DFT results

* Ca₃SbN (space group Pm3̄m), -2% [110] uniaxial strain: PBE lowest q = 0 optical phonon frequency ν_opt (minus sign if imaginary) 102.8 cm⁻¹
* NaLaTi2Se6 (space group Amm2): MACE-MPA-0 (machine-learned potential) formation energy -1.18 eV atom⁻¹
* ZnHfO3 (space group Cm): LDA effective mass of electrons 0.37 m0
* TaW (space group Cmmm): PBEsol maximum first-shell bond length around tantalum 2.788 angstrom
* Ba₃SnTi₂O₉ (space group P4/mmm), -1.6% [001] uniaxial strain: PBE lattice parameter a 4.109 angstrom, c-axis lattice parameter 12.03 angstrom, density 6.297 g cm⁻³, ⟨dNN⟩ 2.178 angstrom, minimum distance from Sn to its nearest neighbors 2.055 angstrom, maximum first-shell bond length around tin 2.102 angstrom
* Mn₆SnGeC₂ (space group P4/mmm), -1.5% (001) biaxial strain: PET-OMat-S (machine-learned potential) volume per atom 11.2 Å3/atom
* Ga₃ScO₆ (space group Cm), -2.4% (001) biaxial strain: PBE direction-averaged hole mass mh (harmonic mean) 3.542 m0, energy relative to the unstrained structure 11.87 meV atom⁻¹, average in-plane stress (tensile positive) -6.868 GPa
* Ca₂SnPCl₃ (space group P4/mmm): PBEsol+D3(BJ) theoretical band gap 0.00 eV
* Sn₂PtSSe₅, two-dimensional structure, biaxial in-plane strain ε = +4.5%: PBE0@PBE theoretical band gap 2.49 eV
* ZrSnO₄ (space group Cmmm): PBEsol (remark: without LO-TO splitting) top zone-centre optical mode 745 cm⁻¹
* Cd₂SnGeO₆ (space group R3), +0.5% (0001) biaxial strain: PBE+D3+SOC direction-averaged hole mass mh (harmonic mean) 2.146 m0
* ordered W₀.₅Mo₀.₅O₃ (space group P2₁), -2.25% [010] uniaxial strain: SCAN (remark: doubtful) effective mass of electrons 0.66 m0
* ordered In₀.₅Sc₀.₅N (space group Pna2₁): PBEsol effective mass of electrons 0.49 m0
* vacancy-ordered double perovskite Cs₂PtI₆: HSE06 theoretical direct gap Eg,dir 1.456 eV [lab value: optical gap = 1.3 eV (powder, UV-vis-NIR with integrating sphere)]
* Sc2TaBiN4 (space group P-6m2): PBE DOS within ~0.2 eV of EF 0.277 states/eV per atom
* AuYTe₂ (space group P3m1): r2SCAN direction-averaged hole mass mh (harmonic mean) 0.120 m0